Formula & Space group & Case & Functional & Remark & Maximum site-projected spin moment [Bohr magnetons] & experiment \\
\hline
Li2 Na2 Np1 O5 & Cm & (010) facet, 6.7 Å slab & HSE06 & - & 1.021 & - \\
NiTaO4 & I41md & (100) surface, 9.8 Å film & SOGGA & - & 0.794 & - \\
Mn1 Sn1 & P6/mmm & (10-11) facet, 4.2 Å slab & HSE06 & - & 4.233 & - \\
Br2 Cl4 Cs1 K1 Mn1 & I-4m2 & - & r2SCAN & - & 3.122 & - \\
Cr1 O6 Sc1 Sr3 & R-3c & - & MGGAC & not the ground state & 2.781 & - \\
CmCl3 & P63/m & (0001) surface, 6.2 Å film & HISS & - & 6.838 & - \\
Fe1 O4 P1 & P-1 & - & HLE16 & - & 4.028 & Fe1 O4 P1 (Pnma): ordered moment = 4.15 μB (for Fe, at 2 K, by neutron diffraction, on a powder) \\
Hf1 Mo1 O6 V2 & R3 & - & vdW-DF-C09 & doubtful & 1.716 & - \\
Ga1 Mo4 Se8 & I-4m2 & - & AM05 & doubtful: the smearing may have much effect on the result & 0.174 & - \\
sinoite (Si2N2O) & - & Nb incorporated on the Si sublattice (NbSi), 1 of 16 replaced & PBEsol+SOC & doubtful: differences from other cells or methods may come from unequal k-meshes, smearings or other settings & 0.696 & - \\
O4 Ti1 V1 & C2/m & (001) facet, 6.2 Å slab & PBEsol & - & 0.512 & - \\
Co5 Fe1 Ni2 & I4/mmm & (100) facet, 5.2 Å slab & HSE06 & - & 3.367 & - \\